DFT results

Bi₂Sb₂Se₃Te₃ (Pm), +1.5% shear strain between [100] and [010] by PBE0@PBE → computed VBM–CBM gap 0.7 eV
Ba2ZrTiO6 (P4/mmm), -1.6% biaxial strain in the (100) plane by PET-OMat-S (machine-learned potential) → energy difference ΔE with respect to the unstrained lattice 7.411 meV per atom, half-trace of the in-plane stress tensor (compression negative) -5.394 GPa
alpha-Al2O3 (R-3c), -2.4% biaxial strain in the (0001) plane by DFT-PBE (remark: without LO-TO splitting) → highest Γ-point phonon frequency 755 cm-1 [experiment: unstrained Al2O3 (corundum, R-3c): highest zone-centre phonon = 751 cm⁻¹ (ceramic, Raman backscattering)]
Si2CGe (P3m1), -2.4% uniaxial strain along [0001] by LDA (VWN) → DOS within ~0.2 eV of EF 0.204 states/eV per atom, average Fermi velocity 4.553 10⁵ m/s
In4Sb3Bi (Pmm2), +4.5% shear strain between [010] and [001] by DFT-PBEsol → nearest-neighbor distance averaged over all atoms 2.825 Å, minimum distance from Sb to its nearest neighbors 2.807 Å, distance from Sb to its farthest first-shell neighbor 2.853 Å
In₂GaAl₃N₆ (Cm), -2.25% biaxial strain in the (001) plane by HSE06@PBE → computed VBM–CBM gap 2.9 eV
In5Al2P2As5 (R3m), +1% uniaxial strain along [0001] by DFT-PBEsol → energy difference ΔE with respect to the unstrained lattice 0.824 meV per atom, uniaxial stress σ (positive in tension) 1.036 GPa
Hf3W2N5 (R-3m) by MACE-MPA-0 (machine-learned potential) → E_form -1.1 eV atom⁻¹
ordered Si₀.₅Sn₀.₅ (P3̄m1) by revPBE (remark: doubtful) → DOS within ~0.2 eV of EF 0.278 states/eV per atom
ordered Al₀.₂₅Ga₀.₇₅N (Pc) by DFT-PBE → directionally averaged hole effective mass (harmonic mean) 0.491 m_0
hexagonal alpha-Al₂S₃ by DFT-PBE → cell length a 6.625 Å, c lattice constant 17.32 Å, density 2.272 g cm⁻³, nearest-neighbor distance averaged over all atoms 2.267 Å, minimum distance from S to its nearest neighbors 2.244 Å, distance from S to its farthest first-shell neighbor 2.503 Å [experiment: a = 6.42, c = 17.83 Å (hexagonal), density = 2.32 g/cm³ (single crystal)]
ZrSi₃C₂Ge₂ (P3m1) by rVV10 → cell volume per atom 16 Å3/atom
L10 NiPt (P4/mmm), spins ferromagnetic by DFT-PBE (remark: doubtful: it includes the strain energy of another functional's geometry) → E_form -0.1 eV atom⁻¹ [experiment: Pt0.5Ni0.5 (alloy, Fm-3m): formation enthalpy = -9.264 kJ/mol, or -0.09601 eV/atom (298 K, solid solution, from solid Pt and Ni)]
Pt5IrGe2Si (Pm) by DFT-PBEsol → computed VBM–CBM gap 0.0 eV
CoNiSi₄ (P4/mmm), -0.75% uniaxial strain along [100] by DFT-PBE → cell volume per atom 13 Å3/atom
BaSrHfSnO₆ (Pmmm) by r2SCAN+SOC (remark: doubtful) → directionally averaged hole effective mass (harmonic mean) 1.217 m_0